Calculated properties

Crystal	Symmetry	measured	Functional	Remark	Result
Li4AgFeCl8	C2/m	-	r2SCAN+U	-	maximum atomic magnetic moment μ_max 4.01 Bohr magnetons; saturation magnetisation μ_0M_s 0.00 T; min(E_non-FM) − EFM -49 meV per magnetic atom
BeCo6Re6	R-3m	-	DFT-r2SCAN	-	maximum atomic magnetic moment μ_max 1.77 Bohr magnetons; saturation magnetisation μ_0M_s 0.80 T; spin polarization ratio at the Fermi energy (absolute value) 40 %; min(E_non-FM) − EFM 6 meV per magnetic atom
PdCeP	P63/mmc	-	DFT-r2SCAN	-	maximum atomic magnetic moment μ_max 0.99 Bohr magnetons; saturation magnetisation μ_0M_s 0.00 T; spin polarization ratio at the Fermi energy (absolute value) 0.0 %; min(E_non-FM) − EFM -2 meV per magnetic atom
BaSm2CoO5	Immm	-	r2SCAN+U	4f moments left out	maximum atomic magnetic moment μ_max 2.46 Bohr magnetons; saturation magnetisation μ_0M_s 0.00 T; min(E_non-FM) − EFM -53 meV per magnetic atom
CuAu-I-type platinum manganese	-	ordered moment = 4.3 μB (tetragonal, for Mn, 290 K)	DFT-r2SCAN	-	maximum atomic magnetic moment μ_max 4.04 Bohr magnetons; saturation magnetisation μ_0M_s 0.00 T; spin polarization ratio at the Fermi energy (absolute value) 0.0 %; min(E_non-FM) − EFM -184.8 meV per magnetic atom
OsCrO4	P21/c	-	r2SCAN+U	-	maximum atomic magnetic moment μ_max 2.35 Bohr magnetons; saturation magnetisation μ_0M_s 0.00 T; spin polarization ratio at the Fermi energy (absolute value) 0.0 %
Li5V3O8	P2/m	-	r2SCAN+U	the magnetic order is undecided	maximum atomic magnetic moment μ_max 1.50 Bohr magnetons; saturation magnetisation μ_0M_s 0.00 T; min(E_non-FM) − EFM -1 meV per magnetic atom
SnCoSb	Pmn21	-	DFT-r2SCAN	-	maximum atomic magnetic moment μ_max 0.72 Bohr magnetons; saturation magnetisation μ_0M_s 0.00 T; spin polarization ratio at the Fermi energy (absolute value) 0.0 %; min(E_non-FM) − EFM -4 meV per magnetic atom
Co2MnGe2	P-3m1	-	DFT-r2SCAN	-	maximum atomic magnetic moment μ_max 3.35 Bohr magnetons; saturation magnetisation μ_0M_s 0.00 T; spin polarization ratio at the Fermi energy (absolute value) 0.0 %; min(E_non-FM) − EFM -30.8 meV per magnetic atom
TiSI	Pmmn	-	r2SCAN+rVV10	the magnetic order is undecided	maximum atomic magnetic moment μ_max 0.29 Bohr magnetons; saturation magnetisation μ_0M_s 0.00 T; spin polarization ratio at the Fermi energy (absolute value) 0.0 %; min(E_non-FM) − EFM -3.7 meV per magnetic atom
double perovskite barium iron molybdate	Fm-3m	ordered moment = 4.1 μB (for Fe, give or take 0.1, at 10 K, by neutron diffraction, on a powder), saturation moment per atom = 0.3 μB (double perovskite, polycrystal, high-field value, low temperature, SQUID magnetometry)	r2SCAN+U	-	maximum atomic magnetic moment μ_max 3.52 Bohr magnetons; saturation magnetisation μ_0M_s 0.00 T; min(E_non-FM) − EFM -8 meV per magnetic atom
Fe2NiBe3	R-3m	-	DFT-r2SCAN	-	maximum atomic magnetic moment μ_max 2.67 Bohr magnetons; saturation magnetisation μ_0M_s 1.04 T; spin polarization ratio at the Fermi energy (absolute value) 51 %; min(E_non-FM) − EFM 36 meV per magnetic atom
Fe3Mn3Ge2P	P-62m	-	DFT-r2SCAN	-	maximum atomic magnetic moment μ_max 3.26 Bohr magnetons; saturation magnetisation μ_0M_s 1.51 T; spin polarization ratio at the Fermi energy (absolute value) 62 %; min(E_non-FM) − EFM 82 meV per magnetic atom
PdNi2O4	Fd-3m	-	DFT-r2SCAN	-	maximum atomic magnetic moment μ_max 1.07 Bohr magnetons; saturation magnetisation μ_0M_s 0.00 T; spin polarization ratio at the Fermi energy (absolute value) 100 %
gadolinium disulfide (GdS2)	P21/c	-	DFT-r2SCAN	-	maximum atomic magnetic moment μ_max 6.98 Bohr magnetons; saturation magnetisation μ_0M_s 0.00 T; min(E_non-FM) − EFM -3 meV per magnetic atom
AlRu2Np	Fm-3m	-	DFT-r2SCAN	-	maximum atomic magnetic moment μ_max 3.04 Bohr magnetons; saturation magnetisation μ_0M_s 0.50 T; spin polarization ratio at the Fermi energy (absolute value) 26 %; min(E_non-FM) − EFM 185 meV per magnetic atom
MnZr	P4/mmm	-	DFT-r2SCAN	the magnetic order is undecided	maximum atomic magnetic moment μ_max 3.65 Bohr magnetons; saturation magnetisation μ_0M_s 0.00 T; spin polarization ratio at the Fermi energy (absolute value) 0.0 %; min(E_non-FM) − EFM -1 meV per magnetic atom
TiSCl	P-3m1	-	rev-vdW-DF2	the magnetic order is undecided	maximum atomic magnetic moment μ_max 0.59 Bohr magnetons; saturation magnetisation μ_0M_s 0.17 T; spin polarization ratio at the Fermi energy (absolute value) 44 %; min(E_non-FM) − EFM 0.0 meV per magnetic atom
FeLiRb2O4	Cmc21	-	PBE0	-	maximum atomic magnetic moment μ_max 2.23 Bohr magnetons; saturation magnetisation μ_0M_s 0.26 T; min(E_non-FM) − EFM 0.0 meV per magnetic atom
K2NaVF6	Fm-3m	-	DFT-r2SCAN	the magnetic order is undecided	maximum atomic magnetic moment μ_max 1.51 Bohr magnetons; saturation magnetisation μ_0M_s 0.16 T; min(E_non-FM) − EFM 0.0 meV per magnetic atom
Na4PuO5	I4/m	-	DFT-r2SCAN	-	maximum atomic magnetic moment μ_max 1.98 Bohr magnetons; saturation magnetisation μ_0M_s 0.18 T; min(E_non-FM) − EFM 4.3 meV per magnetic atom
PdFeKF6	Imma	-	r2SCAN+U	-	maximum atomic magnetic moment μ_max 4.06 Bohr magnetons; saturation magnetisation μ_0M_s 0.24 T; min(E_non-FM) − EFM -61.2 meV per magnetic atom
Ni12H	P-3m1	-	DFT-r2SCAN	-	maximum atomic magnetic moment μ_max 0.85 Bohr magnetons; saturation magnetisation μ_0M_s 0.77 T; spin polarization ratio at the Fermi energy (absolute value) 77 %; min(E_non-FM) − EFM 27 meV per magnetic atom
Mn2NiLi3O6	C2	-	r2SCAN+U	-	maximum atomic magnetic moment μ_max 3.35 Bohr magnetons; saturation magnetisation μ_0M_s 0.00 T; min(E_non-FM) − EFM -35.8 meV per magnetic atom
OsGd2O7	P21	-	DFT-r2SCAN	-	maximum atomic magnetic moment μ_max 6.83 Bohr magnetons; saturation magnetisation μ_0M_s 0.00 T; min(E_non-FM) − EFM -1.4 meV per magnetic atom
NbLaN3	R-3c	-	DFT-r2SCAN	-	maximum atomic magnetic moment μ_max 0.32 Bohr magnetons; saturation magnetisation μ_0M_s 0.17 T; spin polarization ratio at the Fermi energy (absolute value) 79 %; min(E_non-FM) − EFM 10 meV per magnetic atom
TcPdF6	P42nm	-	DFT-HSE06	-	maximum atomic magnetic moment μ_max 1.73 Bohr magnetons; saturation magnetisation μ_0M_s 0.10 T; min(E_non-FM) − EFM -20 meV per magnetic atom
TiNaF4	Pbcn	-	DFT-r2SCAN	-	maximum atomic magnetic moment μ_max 0.68 Bohr magnetons; saturation magnetisation μ_0M_s 0.00 T; min(E_non-FM) − EFM -4 meV per magnetic atom
manganese chloride (MnCl2)	P-3m1	-	r2SCAN+U	-	maximum atomic magnetic moment μ_max 4.52 Bohr magnetons; saturation magnetisation μ_0M_s 0.43 T; min(E_non-FM) − EFM -21 meV per magnetic atom
Mn3Sb2As	C2/c	-	DFT-r2SCAN	-	maximum atomic magnetic moment μ_max 3.83 Bohr magnetons; saturation magnetisation μ_0M_s 1.07 T; spin polarization ratio at the Fermi energy (absolute value) 5 %; min(E_non-FM) − EFM 53 meV per magnetic atom
MoCsF4	P-62m	-	DFT-r2SCAN	-	maximum atomic magnetic moment μ_max 1.60 Bohr magnetons; saturation magnetisation μ_0M_s 0.00 T; min(E_non-FM) − EFM -54 meV per magnetic atom
Rh2FeTi	Fm-3m	-	DFT-r2SCAN	-	maximum atomic magnetic moment μ_max 3.42 Bohr magnetons; saturation magnetisation μ_0M_s 0.90 T; spin polarization ratio at the Fermi energy (absolute value) 54 %; min(E_non-FM) − EFM 63 meV per magnetic atom